Calculated properties

## titanium orthosilicate (space group F-43m)
DFT (r2SCAN) results
remark: doubtful
harmonic average of the effective mass of holes over crystal directions: 1.650 mₑ

## BaCrNiO<sub>4</sub> (space group Pmmn)
DFT (r2SCAN) results
magnetization M: 0.57 μ_B/atom

## chalcopyrite silver indium selenide (space group I-42d)
DFT (r2SCAN) results
remark: without LO-TO splitting
highest-frequency Γ mode without LO–TO splitting: 207 cm-1
measured: highest zone-centre phonon = 219 cm⁻¹ (single crystal, polarised far-infrared reflectivity at room temperature)

## Fe<sub>4</sub>GeSi<sub>3</sub> (space group R3)
DFT (PBEsol) results
lattice constant a: 6.299 Å
lattice parameter c: 7.781 Å
density: 7.085 g/cm3
mean nearest-neighbour distance: 2.290 Å

## strontium stannate (space group P4/mbm), ε<sub>biax</sub> = +0.8% in the (001) plane
DFT (PBE) results
ε<sub>⊥</sub> (normal to the (001) plane): -0.537 %

## Pt<sub>5</sub>SbSi (space group P4/mmm)
DFT-LDA results
DOS within ~0.2 eV of E<sub>F</sub>: 0.462 states/eV per atom

## Tl<sub>2</sub>BiSbTe<sub>4</sub> (space group C2/m)
PET-MAD-S 1.6 (machine-learned potential) results
frequency of the lowest Γ-point optical mode (negative values denote imaginary frequencies): 34.61 cm-1

## HfMoCAs (space group P3m1)
DFT (PBE) results
remark: doubtful: it includes the strain energy of another functional's geometry
ΔH<sub>f</sub>: -0.28 eV atom⁻¹